{"compound": "GaAs (110) with a Ta overlayer", "experimental value": "Ta on GaAs: Schottky barrier for electrons = 0.85 eV (300 K)", "method": "r2SCAN with HSE06 band edges", "remark": "this method failed a lab check: a barrier's change between two contacts on one III–V crystal; this method failed a lab check: a barrier's change between two nitrides or other such compounds on Si or Ge", "electron barrier [eV]": 0.840, "hole barrier [eV]": 0.386}
{"compound": "B2 GaRu", "space_group": "Pm-3m, cubic", "experimental value": "volume = 13.64 Å³/atom (diffraction)", "method": "r2SCAN", "volume [Å³ per atom]": 13}
{"compound": "AlMn₂B₂ MAB phase", "experimental value": "volume = 9.35 Å³/atom (diffraction)", "method": "rev-vdW-DF2", "volume [Å³ per atom]": 9}
{"compound": "bilayer with LaOI on top of HgI₂", "method": "r2SCAN+rVV10 with HSE06 band edges", "remark": "this method failed a lab check: barrier for holes", "hole barrier from the lower sheet into the upper [eV]": 0.514}
{"compound": "interface of In₀.₄₃₇₅Ga₀.₅₆₂₅As with In₀.₀₆₂₅Al₀.₅₆₂₅Ga₀.₃₇₅As on InP(001)", "method": "HSE06+SOC", "electron barrier from the first layer into the second [eV]": 0.693, "hole barrier from the first layer into the second [eV]": 0.176, "theoretical first layer's gap [eV]": 0.627, "theoretical second layer's gap [eV]": 1.50}
{"compound": "Cu (111) deposited on La₄O₄Se₃ (010)", "method": "r2SCAN+rVV10", "remark": "this method failed a lab check: work of separation", "work of separation [J/m²]": 1.37}
{"compound": "Fm-3m GeTe(110) on Fd-3m Mg2GeO4(110)", "method": "r2SCAN+rVV10", "work of separation [J/m²]": 1.49, "shortest distance across [Å]": 1.84, "interface dipole [eV]": -0.137}
{"compound": "tetragonal Ga₃Co₄V", "space_group": "I4/mmm, tetragonal", "method": "r2SCAN", "bulk modulus [GPa]": 187}
{"compound": "Al (100) deposited on MoB (001)", "method": "r2SCAN+rVV10", "work of separation [J/m²]": 3.22, "shortest distance across [Å]": 2.22, "contact potential [eV]": -0.367}
{"compound": "NiS (02-21) deposited on Ba₂ZrS₄ (001)", "method": "r2SCAN+rVV10", "shortest distance across [Å]": 2.19, "interface dipole [eV]": 1.83}
{"compound": "GaP (110) deposited on CuInS₂ (110)", "method": "r2SCAN+rVV10", "work of separation [J/m²]": 1.64, "shortest distance across [Å]": 2.24, "interface dipole [eV]": 0.00804}
{"compound": "GaAs0.875Sb0.125/AlAs on GaAs(001)", "method": "HSE06+SOC", "electron barrier from the first layer into the second [eV]": 0.112, "hole barrier from the first layer into the second [eV]": 0.802, "theoretical first layer's gap [eV]": 1.06, "theoretical second layer's gap [eV]": 1.97}